Calculated properties

We ran rVV10 on PtSe4Zr [C2/m, #12] (remark: doubtful: the gap is so narrow that the bands may be inverted) and found that its directionally averaged hole effective mass (harmonic mean) is 0.450 m0. We ran r2SCANh on Cd2Zn4S2TeSe3 [Cm] (remark: doubtful: it includes the strain energy of another functional's geometry) and found that its formation energy referenced to the P3m1 phases of CdZn2STe2 and CdZn2SSe2 is 5.764 meV atom⁻¹. We ran r²SCAN on P incorporated on the S sublattice (P_S) in InSY3 [Cmcm, #63] (on 1 of 6 sublattice sites) and found that its density of states within about 0.4 eV of the Fermi energy is 0.691 states/eV per atom. We ran r²SCAN on CaGe2O7Zr [C2, #5] and found that its atomic volume is 13.5 Å³/atom. We ran r²SCAN on Mg substituting for V in paramontroseite VO2 [Pnma] (1 in 8) and found that its density of states within about 0.4 eV of the Fermi energy is 0.271 states/eV per atom, its spin polarization ratio near the Fermi energy is 84.17 %, its cell spin magnetic moment is 5 Bohr magnetons and its highest spin moment of any atom is 1.148 Bohr magnetons. When Co2Cu5 [Immm] is calculated with r²SCAN (remark: doubtful), the atomic volume is 11.4 Å³/atom. Experimentally, Bi4Ce3Pt3 (I-43d) has a = 10.051 Å (cubic Y3Sb4Au3 type, XRD). We ran PBEsol on Bi4Ce3Pt3 [I-43d, #220] and found that its cell length a is 9.908 Å. When Hf2TaTiV4Ge4 [Amm2] is calculated with BEEF-vdW (remark: doubtful: it includes the strain energy of another functional's geometry), the formation energy referenced to the Cmcm phases of HfTiV2Ge2 and HfTaV2Ge2 is -8.387 meV atom⁻¹. When F6GaPd [P-1, #2] is calculated with r2SCAN+SOC (remark: doubtful: it includes the strain energy of another functional's geometry), the formation enthalpy is -2.10 eV atom⁻¹. When CoGe6Mg7O21 [P-1, #2] (closely spaced dopants) is calculated with HSE06 (remark: doubtful), the theoretical largest gap near E_F is 3.216 eV. When Ti incorporated on the Mn sublattice (Ti_Mn) in MnNi2Zn [P4/mmm, #123] (on 1 of 8 sublattice sites) is calculated with PBEsol, the density of states within about 0.4 eV of the Fermi energy is 0.546 states/eV per atom, the spin polarization ratio near the Fermi energy is -14.26 %, the cell spin magnetic moment is 32.22 Bohr magnetons and the highest spin moment of any atom is 3.497 Bohr magnetons. We ran PBEsol on BeS2Zn(100) surface [Pmn2_1, #31] (thickness t = 10.8 Å) and found that its EA is 3.35 eV. We ran r²SCAN on HfIr5Ta4(110) surface [P4/mmm, #123] (thickness t = 6.1 Å) and found that its work function φ is 4.51 eV. We ran HSE06 on Sb substituting for Se in Cs2AgNbSe4 [C2/c] (1 in 16) and found that its cell length a is 6.176 Å, its cell parameter along the b axis is 14.93 Å, its lattice constant c is 26.04 Å, its average distance from the dopant site to its 2 nearest neighbors is 2.710 Å and its relative variation of the volume per atom is 1.317 %. When Sc incorporated on the Sr sublattice (Sc_Sr) (4-fold site) in ordered Sr4.5Ca0.5Si3 [C2/m, #12] (on 1 of 18 sublattice sites) is calculated with PET-OMAD-S (machine-learned potential), the ΔE_sub is 0.03 eV. When ordered Zn0.5Cd1.5As2O7 [P1, #1] is calculated with MACE-MPA-0 (machine-learned potential), the atomic volume is 13.9 Å³/atom. We ran r²SCAN on a neutral Mo antisite on the Al site (Mo_Al) (next to 4 Al, 2 Mo and 6 Ti) in Al3MoTi4 [Cm, #8] (32-atom supercell, referenced to the pure elements) and found that its energy of formation is 0.93 eV. We ran BLYP on the (110) surface of Pd8Si2P [C2/m] (3.9 Å film) and found that its density of states within about 0.2 eV of the Fermi energy is 0.520 states/eV per atom. When Cl substituting for F (site 1 of 3) in a sheet of In3SeF7 (1 in 21) is calculated with r²SCAN, the ΔE_sub is 1.46 eV. Measurements on GdAlO3 (Pnma) find a = 5.305, b = 7.449, c = 5.254 Å (295 K, diffraction, on the paper's own axes) and a density of 7.4 g/cm³ (perovskite, theoretical full density). We ran PBEsol on orthorhombic gadolinium aluminate and found that its cell length a is 5.311 Å, its cell parameter along the b axis is 7.427 Å, its lattice constant c is 5.228 Å, its mass per unit volume is 7.481 g cm⁻³, its average nearest-neighbor distance ⟨d_NN⟩ is 1.979 Å and its smallest interatomic separation is 1.903 Å. We ran PBEsol on BiInSn3(010) surface [P2_1/m, #11] (thickness t = 8.0 Å) (remark: doubtful: the cells may differ in a second way, such as a distortion that only some of them made, so their differences needn't come from the stated change) and found that its density of states within about 0.2 eV of the Fermi energy is 0.390 states/eV per atom. We ran BEEF-vdW on FrSeO2F [P21/m] (remark: doubtful) and found that its directionally averaged hole effective mass (harmonic mean) is 4.895 m0. When Ni5PdPt4(101) surface [P4/mmm, #123] (thickness t = 10.6 Å) is calculated with vdW-DF2, the magnetic moment is 0.50 μB per atom. In the lab, bulk ZrI2 (α (β-MoTe2 type), P21/m) shows a band gap of 0.1 eV (approximate, electrical). When a sheet of α-ZrI2 [P21/m] (2 layers) is calculated with HSE06+D3, the theoretical electronic band gap is 0.79 eV.